Calculated properties

hexagonal W$_3$VSe$_8$ in P-6m2, #187 (+1.6% biaxial strain in the (10-10) plane) was studied in PBEsol+DMFT, where its maximum dynamically screened moment of a d shell in the paramagnetic state equals 0.601 Bohr magnetons, its largest instantaneous d-shell magnetic moment equals 1.888 Bohr magnetons and its quasiparticle mass enhancement equals 1.547.
Ta2NbW2Mo4 in C2/m was studied in GGA-PBEsol, where its density of electronic states g(E) within roughly 0.2 eV on either side of the Fermi level equals 0.437 states/eV per atom.
ilmenite-type magnesium metasilicate (-1.5% biaxial strain in the (11-20) plane) was studied in rigid-ion Morse (force field), where its mean atomic volume equals 9.1 Å³ per atom. In experiments on unstrained MgSiO3 (R-3), the volume is 8.75 Å³/atom (diffraction).
Within GGA-PBEsol, AuGaTe2 in I-42d is found to have a mean atomic volume of 29.7 Å³ per atom.
Within LDA, orthorhombic C$_3$Si in Imm2, #44 is found to have a density of electronic states g(E) within roughly 0.2 eV on either side of the Fermi level of 0.171 states/eV per atom.
Within PET-OMat-S (machine-learned potential), orthorhombic Ti$_3$Ag$_3$Au in Cmmm, #65 (-2.4% biaxial strain in the (010) plane, other dimensions held) is found to have a strain energy per atom of 17.28 meV/atom and a mean in-plane normal stress in the tension-positive convention of -7.091 GPa.
rhombohedral bismuth iron oxide in R3c, #161 (-2% biaxial strain in the (11-20) plane) was studied in HSE06, where its lattice strain perpendicular to the (11-20) planes equals 1.399 %.
Within HSE06, AgScSe2 in Ama2 is found to have a computed minimum direct band gap of 1.922 eV.